Q: What does DFT-r2SCAN give for rhombohedral Ba₂IP [R3̄m] (temperature: 300, carriers: electrons, doping: 19)?
A: The AMSET-calculated n-type mobility at 300 K along the axis with the second-highest mobility is 21 cm²/Vs, the relative contribution of polar optical phonons to electron scattering in the pure crystal at 300 K is 98 %, the 1/τ_POP (electrons, pure crystal, 300 K) is 176.5 per ps, the AMSET-calculated mobility at 300 K for an electron concentration of 10¹⁹ cm⁻³ is 49 cm²/Vs, the n-type electrical conductivity from AMSET at a carrier density of 10¹⁹ cm⁻³ and T = 300 K is 79 S/cm and the AMSET-calculated best-axis power factor (PF) at 300 K, maximized over electron concentration is 21.4 μW/(cm K²).

Task: estimate the an estimate of Ce³⁺'s light (PBEsol ΔSCF and a learned potential's force constants, scaled to measurement) result for rhombohedral Ba₄HfO₆ [R3̄c].
Answer: estimated Ce³⁺ 5d→4f emission energy 1.92 eV

Task: estimate the DFT-HSE06 result for orthorhombic BrO₄Y₃ [Cmcm].
Answer: theoretical min. direct gap 5.82 eV, bandgap calculated with spin–orbit coupling (SOC) 5.81 eV, mass density 4.95 g/cm3 and signed distance to the hull of all other phases (positive above) 0 meV/atom

Q: What does the study of doping limits (r²SCAN+rVV10, against HSE06's band edges) give for tetragonal Al₂CS [I4̄2d]?
A: The n-type doping limit below the conduction band minimum is -0.78 eV, the p-type Fermi-level pinning energy above the valence-band maximum is 1.15 eV and the larger of the n-type and p-type doping limits is 1.15 eV.

Task: estimate the DFT-r2SCAN result for Y11Al20WO48 [F222] (remark: the magnetic order is undecided).
Answer: maximum on-site magnetic moment 0.58 μ_B, net magnetization 0.01 T and E(lowest non-FM order) − E(FM) 0.0 meV per magnetic atom

Q: What does DFT-r2SCAN give for cubic CCo₃Zn (100) [Pm3̄m]?
A: The adsorption energy of the undissociated NH₃ molecule with the r²SCAN meta-GGA is -1.06 eV.

Task: estimate the DFT-HSE06 result for Bi2TiO5 [Cmc21].
Answer: theoretical electronic band gap 3.89 eV

Q: What does DFT-r2SCAN give for cubic BaNaNdO₆W [F4̄3m] (remark: 4f moments left out)?
A: The net magnetic moment μ is 0.00 μ_B/atom.

Q: What does r²SCAN+rVV10 give for orthorhombic Ag₃Ca₄Zn [Pmm2]?
A: The B_0 is 39 GPa.

Q: What does BEEF-vdW, on RPBE's structures give for orthorhombic Hf₂SbZr (010) [Cmcm]?
A: The energy of adsorption E_ad of hydrogen at the BEEF-vdW level is -0.06 eV, the BEEF-vdW adsorption energy of OH is -1.54 eV and the BEEF-vdW adsorption energy difference E_ads(H) − E_ads(OH) is 1.49 eV.

Task: estimate the r²SCAN with spin-orbit coupling result for tetragonal AlTe₂Tl [I4/mcm] (temperature: 300, doping: 20).
Answer: conductivity effective mass at an electron concentration of 10²⁰ cm⁻³ and 300 K 0.47 m₀, doping-optimized n-type power factor at 300 K for a 10 fs scattering time 3.1 μW/(cm K²), best-axis power factor S²σ at optimal electron doping at 300 K for a relaxation time of 10 fs 5.0 μW/(cm K²), inertial (conductivity) effective mass at 300 K with 10²⁰ holes/cm³ 0.76 m₀, peak thermoelectric power factor (PF) for holes at 300 K with a constant relaxation time of 10 fs 11.1 μW/(cm K²) and maximum p-type power factor along the best axis at 300 K (τ = 10 fs) 22.8 μW/(cm K²)

Q: What does DFT-r2SCAN give for cubic MoSc (100) [Fd3̄m]?
A: The E_surf is 1.53 J/m2.

Q: What does r²SCAN+rVV10 give for rhombohedral CHfNZr [R3m]?
A: The Wulff shape elongation is 1, the flatness of the equilibrium crystal shape is 1.002, the fraction of the Wulff shape covered by the predominant {hkl} family is 99 %, the Wulff-averaged surface energy is 1.97 J/m2, the energy of formation for a particle 5 nanometres in size is -1.380 eV per atom and the particle sphericity from the Wulff construction is 0.81.

Q: What does DFT-r2SCAN give for antimony dissolved at low concentration in orthorhombic AlRh₅Ti₂ [Pbam]?
A: The solution energy of Sb relative to its pure element is -1.35 eV, the solution energy of Sb at the solubility limit is -0.06 eV and the ΔV_rel(Sb) is 6.8 Å3.

Task: estimate the DD-RSH-CAM with spin-orbit coupling result for monoclinic Cd₂K₂O₃ [P2₁/c].
Answer: offset of the lowest direct gap above the band gap calculated with DD-RSH-CAM 0.00 eV

Q: What does DFT-PBEsol give for monoclinic Nb₂PdSe₆ [C2/m]?
A: The modulus of rigidity (G) is 19 GPa and the Young's modulus is 49 GPa.